First-principles data

1. SbTi3 in No. 223: r2SCAN bulk modulus 120 GPa
2. CoIr in No. 164: r2SCAN largest atom-resolved magnetic moment 2.06 μ_B, μ0M 0.00 T, absolute spin polarisation at the Fermi level 0.00 %, energy gain of the FM state over the most stable alternative spin configuration -16 meV per magnetic atom
3. Os2Re2YZr in No. 12, (101)-oriented surface: r2SCAN γ_surf 2.53 J/m²
4. BaSnS2 in P21/c: HSE06+D3 cell volume per atom 26.8 Å³ per atom; vs experiment: volume 28.57 Å³/atom (diffraction)
5. Bi2Ti2O7 (bismuth pyrotitanate) in No. 46, Li at an interstitial site: r2SCAN, against HSE06's band edges depth of the donor charge transition level from the CBM 0.41 eV, ionization energy of the deepest defect level, measured from the nearer band edge 0.41 eV
6. La3SbTe3 in No. 198, neutral vacant Te site: r2SCAN+rVV10 net magnetic moment of the vacancy supercell relative to the pristine supercell 0.31 μ_B
7. 6H-SiC in P63mc, (20-21) surface: r2SCAN (remark: may be polar) γ_surf 3.57 J/m²; vs experiment: SiC (phase not stated): mean surface energy 2.8 J/m² (ceramic)
8. Mg3Se4Zn in No. 215, (211)-oriented surface: r2SCAN γ_surf 0.70 J/m²